Computed values

| Formula | Space group | Case | Theory | Remark | Result | experiment |
|---|---|---|---|---|---|---|
| Mn5NiSnGe | Amm2 | -0.5% axial strain in the [001] direction | MACE-MPA-0 (machine-learned potential) | - | E_strain 0.144 meV/atom; σ_uniaxial (tensile > 0) -0.692 GPa | - |
| CsCl-type TlI | Pm-3m | - | PBEsol | doubtful | directionally averaged hole effective mass (harmonic mean) 0.501 m₀ | - |
| Au3Mg2 | P-3m1 | - | SevenNet-0 (machine-learned potential) | without LO-TO splitting | maximum zone-center phonon frequency (no LO-TO splitting) 235 cm-1 | - |
| AlB2-type TaB2 | - | keeping the MoB2 lattice | r2SCAN | - | elastic constant C13 271.3 GPa; elastic constant C33 475.7 GPa; elastic constant C44 249.5 GPa; ν (Hill average) 0.246; longitudinal sound velocity v_l (polycrystalline) 7.256 km/s; shear sound speed (polycrystalline) 4.211 km/s | - |
| GaTaC2 | P6_3mc | keeping the GaVC2 lattice | PBEsol | without LO-TO splitting | maximum zone-center phonon frequency (no LO-TO splitting) 901 cm-1 | - |
| WSSe | - | nanosheet, -1.5% equibiaxial in-plane strain | PBE | doubtful | IP 5.8 eV | - |
| α-SnSe | Pnma | -1.6% biaxial strain parallel to (100) | rev-vdW-DF2 | without LO-TO splitting | maximum zone-center phonon frequency (no LO-TO splitting) 175 cm-1 | - |
| ordered HfTe1.5S1.5 | - | nanosheet, +3% equibiaxial in-plane strain | r2SCAN | - | E_strain 8.599 meV/atom; average in-plane stress (tensile positive) 1.639 N/m | - |
| LuLaTa2O8 | P2 | - | HSE06 | - | calculated direct gap E_g,dir 5.740 eV | - |
| TaNb3Si3Ge | Pm | - | PET-MAD-S 1.6 (machine-learned potential) | - | lowest Γ-point phonon frequency excluding acoustic modes (imaginary reported as negative) 105.6 cm-1 | - |
| GeSSe | P3m1 | - | r²SCAN+rVV10 | - | cell volume per atom 21 A^3/atom | - |
| ordered Ga0.5Al0.5N | R3m | - | PBE | - | average electron effective mass 0.22 m₀ | - |
| CaMgNH | I4_1md | - | PET-OMAD-S+D3(BJ) (machine-learned potential) | - | compression modulus 70 GPa | - |
| Mg6S4SeTe | P3m1 | - | PBEsol | - | cell volume per atom 25 A^3/atom | - |
| W3MoIr2Cu2 | Pm | - | SevenNet-l3i5 (machine-learned potential) | - | cell volume per atom 15 A^3/atom | - |
| GeSn2S3Se3 | P3m1 | - | rev-vdW-DF2 | - | enthalpy of formation -0.3 eV/atom | - |
| NaNbSe2 | P63/mmc | - | PBEsol | - | lowest Γ-point phonon frequency excluding acoustic modes (imaginary reported as negative) 39.53 cm-1 | - |
| Ta2O5 | Pmmn | - | r²SCANh | - | calculated E_gap 3.5 eV | Ta2O5 (phase not stated): band gap 4.0 eV (approximate) |
| ordered Mg0.5Zn0.5O | Cm | ordered, space group Cm, 50% unlike pairs | rigid-ion Morse (force field) | - | relative energy taking the Cm atomic ordering with 56% unlike-species pairs as zero 0.302 meV/atom | - |
| α-Sn | Fd-3m | - | r²SCAN+rVV10 | - | ν (Hill average) 0.269; Vickers hardness predicted by an empirical model 3.769 GPa; longitudinal sound velocity v_l (polycrystalline) 3.737 km/s; shear sound speed (polycrystalline) 2.102 km/s; Debye characteristic temperature from elastic data 213.1 K | Debye temperature 210 K (gray); Sn (I41/amd): Vickers hardness 5 kgf/mm² (typical value), transverse speed of sound 1740 m/s, or 1.74 km/s; Sn (beta (white tin), I41/amd): Poisson's ratio 0.33; Sn (phase not stated): longitudinal speed of sound 3.32 km/s (bulk (plate) velocity) |
| BAs | P63/mmc | -3% biaxial strain in the (0001) plane | LDA | without LO-TO splitting | maximum zone-center phonon frequency (no LO-TO splitting) 952 cm-1 | unstrained BAs (zinc blende, F-43m): highest zone-centre phonon 698 cm⁻¹ (single crystal, 294 K, Raman spectroscopy) |
| brownmillerite-type Sr2In2O5 | - | +1.6% axial strain in the [100] direction | PBE | - | E_strain 1.238 meV/atom; σ_uniaxial (tensile > 0) 1.524 GPa | - |
| CoNi3B2 | Fmm2 | -3% axial strain in the [001] direction | PBE | - | a-axis lattice constant 4.275 Å; unit-cell parameter b 7.103 Å; unit cell dimension c 6.832 Å; D_calc 8.217 g cm⁻³; mean nearest-neighbor separation 2.107 Å; minimum first-shell coordination distance d_min of Co 2.137 Å | - |
| MgO | Fm-3m | - | LDA | - | cell volume per atom 9 A^3/atom | volume 9.34 Å³/atom (diffraction) |